Calculated properties

Calculations on tetragonal Cu3 Se2 (P-421m, No. 113) with r2SCAN (remark: the magnetic order is undecided) yield a largest atomic magnetic moment of 0.12 Bohr magnetons, a saturation magnetic polarisation J_s of 0.07 T, an absolute value of the spin polarization at E_F of 25 % and an energy by which FM order is favored over the best competing order of 2 meV per magnetic atom.
Calculations on orthorhombic Ag1 Bi1 Pb1 Te3 (Imm2, No. 44) with r²SCAN+rVV10 yield a net magnetization of 0.00 μ_B/atom.
With HSE06, we obtain for rhombohedral Ca1 Se2 Sn1 (R-3m, No. 166) a theoretical minimum direct band gap of 1.45 eV and a theoretical band-gap energy (incl. SOC) of 1.39 eV.
With HSE06, we obtain for orthorhombic O4 Ti1 V1 (C2221, No. 20) an atomic volume of 11.1 Å3/atom.
With r²SCAN+rVV10, we obtain for orthorhombic BaSeO4 (barium selenate) (Pnma, No. 62) a mass density of 5.02 g/cm3, a formation energy ΔE_cp relative to the most competing phases of -155 meV/atom and a cohesion energy of 4.65 eV atom⁻¹.
Calculations on cubic Gd1 Sn3 (Pm-3m, No. 221) with r2SCAN yield an atomic volume of 26.0 Å3/atom. When it is measured, the volume is 25.46 Å³/atom (diffraction).
Calculations on Tl3AsSe3 (R3m) with r²SCAN+rVV10 yield a net magnetization of 0.00 μ_B/atom.
With r2SCAN, we obtain for the (001) surface plane of tetragonal Mo4 Ta3 Ti2 (I4/mmm, No. 139) an E_surf of 2.52 J/m².
With r2SCAN, we obtain for LSO (LSO) a shear modulus of 68 GPa and a modulus of elasticity in tension of 169 GPa. When it is measured, the shear modulus is 71 GPa (polycrystal, 295 K, impulse excitation) and the Young's modulus is 176 GPa (polycrystal, 295 K, impulse excitation).
With HSE06, we obtain for Al2GeS (I-42d) a theoretical minimum direct band gap of 2.13 eV and a theoretical band-gap energy (incl. SOC) of 1.76 eV.
Calculations on cubic In1 Mn7 N2 (Fm-3m, No. 225) with r2SCAN yield a shear modulus of 79 GPa and a modulus of elasticity in tension of 194 GPa.
With the study of adsorption in HSE06+D4 (starting from r²SCAN's structures), we obtain for the (100) surface plane of rock-salt magnesium sulfide (Fm-3m, No. 225) a HSE06-D4 adsorption energy of CO of -0.43 eV.
With r2SCAN, we obtain for orthorhombic Li1 Mn2 N3 (Cmc21, No. 36) a net magnetization of 0.00 μ_B/atom.
Calculations on the (012) surface plane of monoclinic B4 Mo1 Ta2 Ti3 (P2/m, No. 10) with r2SCAN (remark: on (012), with the saddle 1.06 eV below the gas) yield a ΔE‡_diss from H2O(g) (r²SCAN) of 0.00 eV.
Calculations on pavonite (AgBi3S5) with HSE06 yield a theoretical electronic band gap of 1.16 eV. Measurements on AgBi3S5 (C2/m) find a band gap of 0.6 eV (polycrystal, 295 K, diffuse reflectance absorption edge).
Calculations on the (011) surface plane of orthorhombic Ir3 Si4 (Pnma, No. 62) with the study of adsorption in HSE06+D4 (starting from r²SCAN's structures) yield a HSE06-D4 adsorption energy of CO of -1.48 eV.
Calculations on the (10-14) surface plane of rhombohedral In1 Sm2 Te1 (R-3m, No. 166) with r²SCAN+rVV10 yield an E_surf of 0.82 J/m².
With r2SCAN, we obtain for La2Au3Zn (Fmmm) a mass density of 10.85 g/cm3, a formation energy ΔE_cp relative to the most competing phases of -5 meV/atom, a cohesion energy of 4.09 eV atom⁻¹ and a total DOS at the Fermi energy of 0.67 per eV per atom.
Calculations on LiPbI3 (P21/m) with r²SCAN+rVV10 (on a learned potential's structures, which DFT didn't relax again where its forces were small, with any size correction from that potential's own relaxations) (remark: here with no correction for the supercell's size) yield a V_I hopping barrier E_mig for the easiest percolating pathway of 0.19 eV.
Calculations on the (011) surface of W2Si (Fddd) with PBEsol yield an electron work function of 4.39 eV.
Calculations on monoclinic Ca3 Cl3 N1 (P21/m, No. 11) with r2SCAN yield a net magnetization of 0.00 μ_B/atom.
Calculations on orthorhombic In1 P1 Sr1 (Pnma, No. 62) (elements: metals) with r2SCAN yield an energy cost of the most favourable interchange of two atoms of different species of 2.01 eV.
Calculations on the (100) surface plane of cubic Al1 N1 Ti3 (Pm-3m, No. 221) with r2SCAN yield an energy of fluorine adsorption with the regularized-restored SCAN (r²SCAN) functional of -2.369 eV.
With r2SCAN, we obtain for rhombohedral C2 Mo3 (R-3c, No. 167) a theoretical electronic band gap of 0.00 eV. In the lab, C2 Mo3 (complex hexagonal, P63/mmc) shows a band gap of 0 eV (a metal, no gap).